First-principles data

When ordered ZrS1.5Se0.5 (P-3m1) is calculated with r2SCAN+D3(BJ), the lowest optical phonon frequency at Γ (imaginary shown as negative) is 67.35 cm⁻¹.
When Al5N2As3 (R3m) is calculated with r2SCAN, the enthalpy of formation is -0.57 eV per atom.
When Na2YBiSe4 (P2/m) is calculated with SOGGA11, the calculated minimum direct energy gap is 2.174 eV.
We ran SCAN+rVV10 on TiRhAs (F-43m) (+2% uniaxial strain along [111]) and found that its cell volume per atom is 16.5 A^3/atom. Experimentally, unstrained TiRhAs (Pnma) has a volume of 14.88 Å³/atom (diffraction).
We ran r2SCAN50 on RbAg3Se2 (P-3m1) (in the unit cell of CsAg3Se2) and found that its calculated Eg is 5.04 eV.
When BeZn3O4 (I-42m) is calculated with LDA (VWN), the calculated Eg is 1.62 eV.
We ran HSE06 on PtCd3 (Pmmm) (in the unit cell of PtAu3) and found that its average DOS within approximately ±0.2 eV of the Fermi level is 0.240 states/eV per atom and its average vF is 12.45 10⁵ m/s.
When hexagonal CdS (uniaxial [0001] strain of +2%, laterally clamped) is calculated with LC-ωPBE, the calculated minimum direct energy gap is 6.958 eV. When unstrained CdS (greenockite, P63mc) is measured, the band gap is 2.4 eV.
When ordered Sc0.5Al0.5N (I41/amd) ((001)-plane biaxial strain: +1.5%, cell clamped out of plane) is calculated with r2SCAN, the average nearest-neighbor distance ⟨dNN⟩ is 2.036 angstrom, the d_min(Al–first shell) is 1.981 angstrom and the longest Al bond length in the first coordination shell is 2.222 angstrom.
We ran r2SCAN on Cs3H2F (Immm) and found that its cell volume per atom is 30.2 A^3/atom.
We ran PBEsol on Cu2Ta3 (P-3m1) (remark: without LO-TO splitting) and found that its ω_max(Γ) is 219 cm⁻¹.
When D022 VNi3 (I4/mmm) is calculated with MEAM (force field), the lowest optical phonon frequency at Γ (imaginary shown as negative) is 128.8 cm⁻¹.
We ran PBEsol+D3(BJ) on AsSeBr (R3m) (in the unit cell of SbSeBr) and found that its calculated minimum direct energy gap is 1.080 eV.
We ran HSE12s on MgCdIn (F-43m) and found that its cell volume per atom is 25.6 A^3/atom.
When Ba3SrBr4I4 (I4mm) is calculated with TASK, the direction-averaged hole mass mh (harmonic mean) is 1.147 m₀.
We ran r2SCAN on Cd2Hg4Se5S (Cm) and found that its enthalpy of formation is -0.42 eV per atom.
When BaPt2Li4 (I4/mmm) is calculated with r2SCAN, the average DOS within approximately ±0.2 eV of the Fermi level is 0.476 states/eV per atom.
When YScCu2Ge2 (P3m1) is calculated with r2SCAN, the cell volume per atom is 17.6 A^3/atom.
We ran PBEsol on V4GaSi (P4/mmm) and found that its lowest optical phonon frequency at Γ (imaginary shown as negative) is 156.3 cm⁻¹.
When IrSbP (P21/c) (+3% biaxial strain in the (001) plane) is calculated with SevenNet-0 (machine-learned potential), the cell volume per atom is 19.7 A^3/atom.
When In2S2Te (Immm) is calculated with optB88-vdW, the enthalpy of formation is -0.47 eV per atom.
When Sc3In2AgSe8 (R3m) is calculated with HSE06, the calculated minimum direct energy gap is 0.805 eV.
When ordered Mg0.5Zn0.5Te (P-4m2) (-1.2% [001] uniaxial strain) is calculated with HSE06, the calculated Eg is 2.47 eV.
We ran GW (G0W0 from HSE06) on Ga3BP4 (R3m) and found that its calculated minimum direct energy gap is 1.837 eV.
When Y2Ag2Se3S (Cm) (P = 4 GPa) is calculated with r2SCAN (remark: without LO-TO splitting), the ω_max(Γ) is 295 cm⁻¹.
We ran PBEsol on Al4NP2As (Pmm2) (-1% [001] uniaxial strain) and found that its calculated Eg is 0.82 eV.
When MgCdMn4Te6 (P3m1) is calculated with SevenNet-0 (machine-learned potential) (remark: not the ground state), the cell volume per atom is 33.3 A^3/atom.
When CuSiAsS (R3m) is calculated with r2SCAN, the enthalpy of formation is -0.37 eV per atom.
When Zn2CdHgS3Se (Amm2) is calculated with PBEsol, the bulk modulus K is 66 GPa.
When HfZrRu2Sn2 (P-4m2) is calculated with HSE06 (remark: without LO-TO splitting), the ω_max(Γ) is 181 cm⁻¹.
We ran PBEsol on Hf3Ru2Pd (P4/mmm) and found that its enthalpy of formation is -0.70 eV per atom.
When Zn5S4Se (Cm) is calculated with PBEsol, the electron effective mass is 0.15 m₀.